Calculated properties

PbSi2C3 (space group Imm2, no. 44), +1.6% strain applied along the [010] axis | PBE (remark: without LO-TO splitting) | highest phonon wavenumber at q = 0 (without LO–TO splitting): 795 cm⁻¹
TaMoS4 (space group P-6m2, no. 187), +3% equibiaxial strain in (0001) | LDA | calculated E_gap: 0.00 eV
CdSnP2 (space group P3m1) | WC | calculated E_gap: 0.00 eV; vs measured: CdSnP2 (chalcopyrite, I-42d): band gap 1.17 eV (298 K, direct)
Y2Sc4AlN7 (space group I4mm, no. 107) | PET-OMAD-S+D3(BJ) (machine-learned potential) (remark: without LO-TO splitting) | highest phonon wavenumber at q = 0 (without LO–TO splitting): 790 cm⁻¹
HfZrC2 (space group P4/mmm) | PBE | average DOS within approximately ±0.2 eV of the Fermi level: 0.141 states/eV per atom | isotropic shear modulus μ (Hill approximation): 172.8 GPa | aggregate Young's modulus Y (VRH): 415.4 GPa | c11: 456.1 GPa | c12: 135.7 GPa | c13: 103.9 GPa
AgCu3O2 (space group Cmce, no. 64), -1% equibiaxial strain in (001) | r²SCAN+D3(BJ) | m_h* (harmonic average over directions): 0.526 m0
ZrNCl, two-dimensional crystal, ε_biax = +1.2% in plane | HSE06@PBE | calculated E_gap: 3.02 eV
Ba2ZrSnO6 (space group Fm-3m), +2.4% shear strain between [001] and [110] | rev-vdW-DF2 (remark: doubtful) | conduction-band effective mass: 0.46 m0
La2YAlO6 (space group P-6m2, no. 187) | AM05 (remark: doubtful) | conduction-band effective mass: 0.45 m0
CSi3 (space group R3m, no. 160) | PET-OMat-S (machine-learned potential) | volume: 14.8 Å^3/atom
Cd2TeSe (space group Cm), +3% uniaxial strain along [010], other dimensions held | HSE06@PBE | calculated minimum vertical band gap: 1.068 eV
wurtzite CdSe, +0.75% equibiaxial strain in (0001) | Stillinger-Weber (force field) (remark: without LO-TO splitting) | highest phonon wavenumber at q = 0 (without LO–TO splitting): 257 cm⁻¹
Cd3Y2Pb3 (space group P-6m2, no. 187) | PET-OMat-S (machine-learned potential) | c44: 7.32 GPa
β-PbO2 (space group P42/mnm) | r2SCAN | volume: 14.2 Å^3/atom; vs measured: volume 13.88 Å³/atom (diffraction)
WSSe, two-dimensional crystal, uniaxial ΔL/L_0 = +3% along the in-plane direction orthogonal to a shortest lattice vector | PBE0@PBE | EA: 3.23 eV
W3MoS3Se5 (space group P3m1, no. 156), -1% strain applied along the [11-20] axis | HSE06@PBE | calculated E_gap: 0.83 eV